foordite (SnNb2O6): calculated and measured properties

Band gap: calculated: r2SCAN+D3(BJ)-ATM 1.93 eV; DFT-LDA 1.69 eV; G0W0@PBE, on the r2SCAN structure 3.07 eV; GW (G0W0@HSE06) 3.36 eV; GW (G0W0@r2SCAN) 3.07 eV; DD-RSH-CAM with spin-orbit coupling 2.82 eV; rev-vdW-DF2 1.86 eV; PBE0 3.20 eV; TASK, on the r2SCAN structure 2.33 eV; DFT (PBEsol) 1.72 eV; mTASK, on the r2SCAN structure 2.41 eV; HSE06, corrected for spin-orbit coupling 2.65 eV; r2SCAN meta-GGA 1.93 eV; LAK 2.21 eV | lab: 2.3 eV (optical gap, powder, diffuse reflectance); 2.4 eV
Volume: calculated: vdW-DF3-opt2 13.03 Å³/atom; r2SCAN+D3 12.87 Å³/atom; MS2 13 Å³/atom; SCAN 12.98 Å³/atom; revPBE 13.79 Å³/atom; HSE06 hybrid DFT 12.98 Å³/atom; PBE0 12.97 Å³/atom; BLYP 14 Å³/atom; DFT-LDA 12.5 Å³/atom; mBEEF 13.18 Å³/atom; HSEsol 12.62 Å³/atom; DFT (PBE) 13.45 Å³/atom; r2SCAN meta-GGA 13.03 Å³/atom; DFT (PBEsol) 12.88 Å³/atom | lab: 12.87 Å³/atom (diffraction)